Calculated properties

Boltzmann equation in the hybrid HSE06 gives rhombohedral germanium telluride (temperature: 300) a mean lattice thermal conductivity at 300 K by the Boltzmann equation in HSE06 of 4.24 W/(m K), a lattice thermal conductivity in its worst direction at 300 K by the Boltzmann equation in HSE06 of 2.75 W/(m K), a ratio of the best direction's lattice thermal conductivity to the worst's at 300 K by the Boltzmann equation in HSE06 of 1.81, a mean width of the phonons, as a share of their frequency, at 300 K by the Boltzmann equation in HSE06 of 1.46 % and a share of the lattice thermal conductivity that is tunnelling between modes at 300 K by the Boltzmann equation in HSE06 of 1.13 %. Experimentally, it has a thermal conductivity of 7 W/(m K) (300 K).

Boltzmann equation in the hybrid HSE06 predicts that ZnGa2GeN4 (Cmc21) (temperature: 300) has a mean lattice thermal conductivity at 300 K by the Boltzmann equation in HSE06 of 94.66 W/(m K), a lattice thermal conductivity in HSE06 at 300 K in the worst direction of 87.0 W/(m K), a ratio of the best direction's lattice thermal conductivity to the worst's at 300 K by the Boltzmann equation in HSE06 of 1.20, a mean width of the phonons, as a share of their frequency, at 300 K by the Boltzmann equation in HSE06 of 0.35 % and a share of the lattice thermal conductivity that is tunnelling between modes at 300 K by the Boltzmann equation in HSE06 of 0.39 %.

Boltzmann equation in the hybrid HSE06 gives Zr2Ta2O9 (Amm2) (temperature: 300) a mean lattice thermal conductivity at 300 K by the Boltzmann equation in HSE06 of 9.03 W/(m K), a lattice thermal conductivity in HSE06 at 300 K in the worst direction of 3.76 W/(m K), a ratio of the lattice thermal conductivity in HSE06 at 300 K in the best direction to that in the worst of 3.5, a mean width of the phonons, as a share of their frequency, in HSE06 at 300 K of 2.2 % and a share of the lattice thermal conductivity that is tunnelling between modes at 300 K by the Boltzmann equation in HSE06 of 5.61 %.

Boltzmann equation in the hybrid HSE06 gives ScAsS3 (Pnma) (temperature: 300) (remark: relaxed again to a c axis 10% longer than its try's) a mean lattice thermal conductivity at 300 K by the Boltzmann equation in HSE06 of 5.04 W/(m K), a lattice thermal conductivity in its worst direction at 300 K by the Boltzmann equation in HSE06 of 1.82 W/(m K), a ratio of the best direction's lattice thermal conductivity to the worst's at 300 K by the Boltzmann equation in HSE06 of 5.79, a mean width of the phonons, as a share of their frequency, at 300 K by the Boltzmann equation in HSE06 of 1.59 % and a share of the lattice thermal conductivity that is tunnelling between modes at 300 K by the Boltzmann equation in HSE06 of 3.59 %.

Boltzmann equation in the hybrid HSE06 gives ZrSnO4 (Cmmm) (temperature: 300) a mean lattice thermal conductivity at 300 K by the Boltzmann equation in HSE06 of 30.16 W/(m K), a lattice thermal conductivity in its worst direction at 300 K by the Boltzmann equation in HSE06 of 24.27 W/(m K), a ratio of the best direction's lattice thermal conductivity to the worst's at 300 K by the Boltzmann equation in HSE06 of 1.68, a mean width of the phonons, as a share of their frequency, at 300 K by the Boltzmann equation in HSE06 of 1.27 % and a share of the lattice thermal conductivity that is tunnelling between modes at 300 K by the Boltzmann equation in HSE06 of 1.00 %.

Boltzmann equation in the hybrid HSE06 predicts that FePtSb6 (C2/m) (temperature: 300, grain: 50) (remark: k-mesh untested) has a mean lattice thermal conductivity at 300 K by the Boltzmann equation in HSE06 of 13.72 W/(m K), a lattice thermal conductivity in its worst direction at 300 K by the Boltzmann equation in HSE06 of 13.13 W/(m K), a ratio of the best direction's lattice thermal conductivity to the worst's at 300 K by the Boltzmann equation in HSE06 of 1.11 and a mean lattice thermal conductivity in HSE06 at 300 K in grains of 50 nm of 3.5 W/(m K).

Boltzmann equation in the hybrid HSE06 predicts that ZnBe4Te5 (I-4m2) (temperature: 300) has a mean lattice thermal conductivity at 300 K by the Boltzmann equation in HSE06 of 25.96 W/(m K), a lattice thermal conductivity in its worst direction at 300 K by the Boltzmann equation in HSE06 of 15.33 W/(m K), a ratio of the best direction's lattice thermal conductivity to the worst's at 300 K by the Boltzmann equation in HSE06 of 2.04, a mean width of the phonons, as a share of their frequency, at 300 K by the Boltzmann equation in HSE06 of 0.40 % and a share of the lattice thermal conductivity that is tunnelling between modes at 300 K by the Boltzmann equation in HSE06 of 1.00 %.

Boltzmann equation in the hybrid HSE06 gives yttrium oxyorthogermanate (Y2GeO5) (Pnma) (temperature: 300) a mean lattice thermal conductivity at 300 K by the Boltzmann equation in HSE06 of 8.15 W/(m K), a lattice thermal conductivity in its worst direction at 300 K by the Boltzmann equation in HSE06 of 6.32 W/(m K), a ratio of the best direction's lattice thermal conductivity to the worst's at 300 K by the Boltzmann equation in HSE06 of 1.80, a mean width of the phonons, as a share of their frequency, at 300 K by the Boltzmann equation in HSE06 of 2.11 % and a share of the lattice thermal conductivity that is tunnelling between modes at 300 K by the Boltzmann equation in HSE06 of 6.59 %.

Boltzmann equation in the hybrid HSE06 predicts that chalcopyrite MgSiN2 (I-42d) (temperature: 300, grain: 20) has a mean lattice thermal conductivity at 300 K by the Boltzmann equation in HSE06 of 63.14 W/(m K), a lattice thermal conductivity in its worst direction at 300 K by the Boltzmann equation in HSE06 of 57.81 W/(m K), a ratio of the best direction's lattice thermal conductivity to the worst's at 300 K by the Boltzmann equation in HSE06 of 1.14, a mean width of the phonons, as a share of their frequency, at 300 K by the Boltzmann equation in HSE06 of 0.37 %, a share of the lattice thermal conductivity that is tunnelling between modes at 300 K by the Boltzmann equation in HSE06 of 0.55 % and a mean lattice thermal conductivity in HSE06 at 300 K in grains of 20 nm of 13.7 W/(m K). Experimentally, MgSiN2 (Pna21) has a thermal conductivity of 23 W/(m K) (polycrystal, 300 K).

Boltzmann equation in the hybrid HSE06 gives Co4Nb2O9 (P-3c1) (temperature: 300) (remark: without scattering by spins) a mean lattice thermal conductivity at 300 K by the Boltzmann equation in HSE06 of 4.03 W/(m K), a lattice thermal conductivity in its worst direction at 300 K by the Boltzmann equation in HSE06 of 4.00 W/(m K) and a ratio of the best direction's lattice thermal conductivity to the worst's at 300 K by the Boltzmann equation in HSE06 of 1.02.

Boltzmann equation in the hybrid HSE06 gives LiAlSi7As2 (P63mc) (temperature: 300) (remark: k-mesh untested) a mean lattice thermal conductivity at 300 K by the Boltzmann equation in HSE06 of 27.30 W/(m K), a lattice thermal conductivity in HSE06 at 300 K in the worst direction of 5.34 W/(m K) and a ratio of the lattice thermal conductivity in HSE06 at 300 K in the best direction to that in the worst of 7.2.

Boltzmann equation in the hybrid HSE06 predicts that AuGaO2 (R-3m) (temperature: 300) has a mean lattice thermal conductivity at 300 K by the Boltzmann equation in HSE06 of 23.47 W/(m K), a lattice thermal conductivity in its worst direction at 300 K by the Boltzmann equation in HSE06 of 19.83 W/(m K), a ratio of the best direction's lattice thermal conductivity to the worst's at 300 K by the Boltzmann equation in HSE06 of 1.55, a mean width of the phonons, as a share of their frequency, at 300 K by the Boltzmann equation in HSE06 of 1.50 % and a share of the lattice thermal conductivity that is tunnelling between modes at 300 K by the Boltzmann equation in HSE06 of 1.00 %.

Boltzmann equation in the hybrid HSE06 gives CaPt2SnO6 (P2/m) (temperature: 300) a mean lattice thermal conductivity at 300 K by the Boltzmann equation in HSE06 of 30.42 W/(m K), a lattice thermal conductivity in HSE06 at 300 K in the worst direction of 24.63 W/(m K), a ratio of the lattice thermal conductivity in HSE06 at 300 K in the best direction to that in the worst of 1.4, a mean width of the phonons, as a share of their frequency, in HSE06 at 300 K of 0.9 % and a share of the lattice thermal conductivity that is tunnelling between modes at 300 K by the Boltzmann equation in HSE06 of 0.66 %.

Boltzmann equation in the hybrid HSE06 gives BeGa2O4 (I-42d) (temperature: 300) a mean lattice thermal conductivity at 300 K by the Boltzmann equation in HSE06 of 26.09 W/(m K), a lattice thermal conductivity in HSE06 at 300 K in the worst direction of 25.5 W/(m K), a ratio of the best direction's lattice thermal conductivity to the worst's at 300 K by the Boltzmann equation in HSE06 of 1.06, a mean width of the phonons, as a share of their frequency, at 300 K by the Boltzmann equation in HSE06 of 0.61 % and a share of the lattice thermal conductivity that is tunnelling between modes at 300 K by the Boltzmann equation in HSE06 of 1.34 %.

Boltzmann equation in the hybrid HSE06 predicts that SmBiAl2Mo2O12 (P21) (temperature: 300) has a mean lattice thermal conductivity at 300 K by the Boltzmann equation in HSE06 of 2.33 W/(m K), a lattice thermal conductivity in its worst direction at 300 K by the Boltzmann equation in HSE06 of 1.76 W/(m K), a ratio of the best direction's lattice thermal conductivity to the worst's at 300 K by the Boltzmann equation in HSE06 of 1.53, a mean width of the phonons, as a share of their frequency, at 300 K by the Boltzmann equation in HSE06 of 2.71 % and a share of the lattice thermal conductivity that is tunnelling between modes at 300 K by the Boltzmann equation in HSE06 of 32.93 %.

Boltzmann equation in the hybrid HSE06 gives Na3TaNb2O6 (P-6m2) (temperature: 300) a mean lattice thermal conductivity at 300 K by the Boltzmann equation in HSE06 of 29.00 W/(m K), a lattice thermal conductivity in its worst direction at 300 K by the Boltzmann equation in HSE06 of 3.86 W/(m K), a ratio of the best direction's lattice thermal conductivity to the worst's at 300 K by the Boltzmann equation in HSE06 of 10.78, a mean width of the phonons, as a share of their frequency, at 300 K by the Boltzmann equation in HSE06 of 0.94 % and a share of the lattice thermal conductivity that is tunnelling between modes at 300 K by the Boltzmann equation in HSE06 of 0.80 %.

Boltzmann equation in the hybrid HSE06 gives YZr2Co2NiSb3 (P3m1) (temperature: 300) a mean lattice thermal conductivity at 300 K by the Boltzmann equation in HSE06 of 12.62 W/(m K), a lattice thermal conductivity in its worst direction at 300 K by the Boltzmann equation in HSE06 of 11.61 W/(m K), a ratio of the best direction's lattice thermal conductivity to the worst's at 300 K by the Boltzmann equation in HSE06 of 1.13, a mean width of the phonons, as a share of their frequency, at 300 K by the Boltzmann equation in HSE06 of 0.48 % and a share of the lattice thermal conductivity that is tunnelling between modes at 300 K by the Boltzmann equation in HSE06 of 1.71 %.

Boltzmann equation in the hybrid HSE06 predicts that tristrontium tungstate (Sr3WO6) (P21/c) (temperature: 300) has a mean lattice thermal conductivity at 300 K by the Boltzmann equation in HSE06 of 1.17 W/(m K), a lattice thermal conductivity in its worst direction at 300 K by the Boltzmann equation in HSE06 of 1.11 W/(m K), a ratio of the best direction's lattice thermal conductivity to the worst's at 300 K by the Boltzmann equation in HSE06 of 1.10, a mean width of the phonons, as a share of their frequency, at 300 K by the Boltzmann equation in HSE06 of 4.86 % and a share of the lattice thermal conductivity that is tunnelling between modes at 300 K by the Boltzmann equation in HSE06 of 47.32 %.

Boltzmann equation in the hybrid HSE06 gives 3R-copper aluminum oxide (temperature: 300, grain: 20) a mean lattice thermal conductivity at 300 K by the Boltzmann equation in HSE06 of 61.00 W/(m K), a lattice thermal conductivity in its worst direction at 300 K by the Boltzmann equation in HSE06 of 53.20 W/(m K), a ratio of the best direction's lattice thermal conductivity to the worst's at 300 K by the Boltzmann equation in HSE06 of 1.44, a mean width of the phonons, as a share of their frequency, at 300 K by the Boltzmann equation in HSE06 of 0.86 %, a share of the lattice thermal conductivity that is tunnelling between modes at 300 K by the Boltzmann equation in HSE06 of 0.24 % and a mean lattice thermal conductivity in HSE06 at 300 K in grains of 20 nm of 16.3 W/(m K). As measured, it has a thermal conductivity of 3.5 W/(m K) (delafossite, 298 K).

Boltzmann equation in the hybrid HSE06 predicts that AlSiAsO5 (C2/c) (temperature: 300) has a mean lattice thermal conductivity at 300 K by the Boltzmann equation in HSE06 of 5.67 W/(m K), a lattice thermal conductivity in HSE06 at 300 K in the worst direction of 3.37 W/(m K), a ratio of the lattice thermal conductivity in HSE06 at 300 K in the best direction to that in the worst of 2.1, a mean width of the phonons, as a share of their frequency, in HSE06 at 300 K of 1.4 % and a share of the lattice thermal conductivity that is tunnelling between modes at 300 K by the Boltzmann equation in HSE06 of 9.11 %.

Boltzmann equation in the hybrid HSE06 predicts that pucherite (bismuth vanadate) (temperature: 300) has a mean lattice thermal conductivity at 300 K by the Boltzmann equation in HSE06 of 1.20 W/(m K), a lattice thermal conductivity in its worst direction at 300 K by the Boltzmann equation in HSE06 of 0.66 W/(m K), a ratio of the best direction's lattice thermal conductivity to the worst's at 300 K by the Boltzmann equation in HSE06 of 2.38, a mean width of the phonons, as a share of their frequency, in HSE06 at 300 K of 7.1 % and a share of the lattice thermal conductivity that is tunnelling between modes in HSE06 at 300 K of 47 %. As measured, BiVO4 (C2/c) has a thermal conductivity of 1.74 W/(m K) (polycrystal, 96% dense, 295 K, laser flash diffusivity with DSC heat capacity).

Boltzmann equation in the hybrid HSE06 predicts that AlSiAs (P3m1) (temperature: 300) has a mean lattice thermal conductivity at 300 K by the Boltzmann equation in HSE06 of 63.05 W/(m K), a lattice thermal conductivity in its worst direction at 300 K by the Boltzmann equation in HSE06 of 49.73 W/(m K), a ratio of the best direction's lattice thermal conductivity to the worst's at 300 K by the Boltzmann equation in HSE06 of 1.40, a mean width of the phonons, as a share of their frequency, at 300 K by the Boltzmann equation in HSE06 of 0.32 % and a share of the lattice thermal conductivity that is tunnelling between modes at 300 K by the Boltzmann equation in HSE06 of 0.26 %.

Boltzmann equation in the hybrid HSE06 gives Cu3TiTa3O11 (C2) (temperature: 300) a mean lattice thermal conductivity at 300 K by the Boltzmann equation in HSE06 of 2.07 W/(m K), a mean width of the phonons, as a share of their frequency, at 300 K by the Boltzmann equation in HSE06 of 3.25 % and a share of the lattice thermal conductivity that is tunnelling between modes at 300 K by the Boltzmann equation in HSE06 of 37.09 %.

Boltzmann equation in the hybrid HSE06 predicts that Co3ScO6 (C2/m) (temperature: 300) has a mean lattice thermal conductivity at 300 K by the Boltzmann equation in HSE06 of 31.84 W/(m K), a lattice thermal conductivity in HSE06 at 300 K in the worst direction of 16.5 W/(m K), a ratio of the lattice thermal conductivity in HSE06 at 300 K in the best direction to that in the worst of 2.6, a mean width of the phonons, as a share of their frequency, in HSE06 at 300 K of 0.6 % and a share of the lattice thermal conductivity that is tunnelling between modes at 300 K by the Boltzmann equation in HSE06 of 0.83 %.